Calculated properties

AgSn2Te3 (space group Immm), (010) surface; the study of adsorption in HSE06+D4 (starting from r²SCAN+rVV10's structures); HSE06-D4 adsorption energy of CO -0.15 eV
Cu2HgSnTe2Se2 (space group C2); r²SCAN+rVV10; ρ_calc 6.62 g/cm3; formation energy ΔEcp relative to the most competing phases 22 meV atom⁻¹; E_coh 3.07 eV per atom
BaPt (space group P6₃/mmc), (112̄4) facet; r²SCAN; surface energy σ 0.7 J m⁻²
Heusler Pd₂TiIn; r²SCAN; magnetic moment 0.0 μB/atom
CaGaAlSe₄ (space group P4/nbm); r²SCAN+rVV10; modulus of rigidity 23 GPa; E 58 GPa
AuTa₃O₈ (space group P2₁/c); r²SCAN; B0 98 GPa
CdAsP (space group I212121); r²SCAN+rVV10; elongation of the Wulff polyhedron 1.06; flatness of the minimum-surface-energy crystal shape 1.05; fraction of the Wulff shape covered by the predominant {hkl} family 51 %; Wulff-averaged surface energy 0.73 J m⁻²; E_form (5 nm NP) 0.008 eV per atom; equilibrium crystal shape (ECS) sphericity Ψ 0.93
MgCd7Be8O16 (space group I-4); r²SCANh; theoretical electronic band gap Eg with SOC included 2.94 eV; ρ_calc 5.84 g/cm3; formation energy ΔEcp relative to the most competing phases 127 meV atom⁻¹
Mn₂Co₂₁B₆ (space group Fm3̄m); r²SCAN; ρ_calc 8.31 g/cm3; formation energy ΔEcp relative to the most competing phases 44 meV atom⁻¹; E_coh 5.04 eV per atom; density of states at the Fermi level 0.87 per eV per atom
La₃B₂N₄ (space group Immm); r²SCAN+rVV10; ρ_calc 6.46 g/cm3; formation energy ΔEcp relative to the most competing phases -19 meV atom⁻¹; E_coh 6.52 eV per atom; density of states at the Fermi level 0.12 per eV per atom; vs measured: density 6.42 g/cm³ (orthorhombic, calculated from X-ray cell, X-ray diffraction)
SbPO₂F₆ (space group P1̄), (0 0 1) facet; r²SCAN+rVV10; surface energy σ 0.1 J m⁻²
CaAg₄Al (space group Cmmm); r²SCAN; magnetic moment 0.0 μB/atom
Hg₂Sb₂O₇ (space group Fd3̄m); GGA-PBEsol; magnetic moment 0.0 μB/atom
Sb₈S₃ (space group R3̄m); HSE; theoretical E_gap 0.0 eV
Pr₄Ni₃Zn (space group Pmm2); r²SCAN; E_form -0.2 eV per atom
Ni₆ZnGa₈ (space group R3̄), (101̄0) facet, spin-unpolarized; r²SCAN; surface energy σ 1.5 J m⁻²
Zr5Hg3 (space group P4/mmm), (104) surface; r²SCAN; surface energy σ 1.5 J m⁻²
CaAl₅ (space group P6/mmm); r²SCAN; E_form -0.1 eV per atom
cubic double perovskite Sr₂AlTaO₆, (3 1 1) facet; r²SCAN; surface energy σ 1.5 J m⁻²
LaYO₂(O₂) (space group Cm); DD-r²SCANH with spin-orbit coupling; theoretical E_gap 6.5 eV
HfGeTe₄ (space group Cmc2₁); r²SCAN+rVV10 (remark: no self-trapped carrier was found); self-trapped hole (STH) binding energy 0.00 eV
In₂SnSe (space group I4̄2d); HSE; theoretical E_gap 0.1 eV
BeHf₆N₄ (space group Cmcm); r²SCAN; atomic volume 13 Å3/atom
fcc Pb; r²SCAN+rVV10; atomic volume 30 Å3/atom; vs measured: volume 30.32 Å³/atom (diffraction)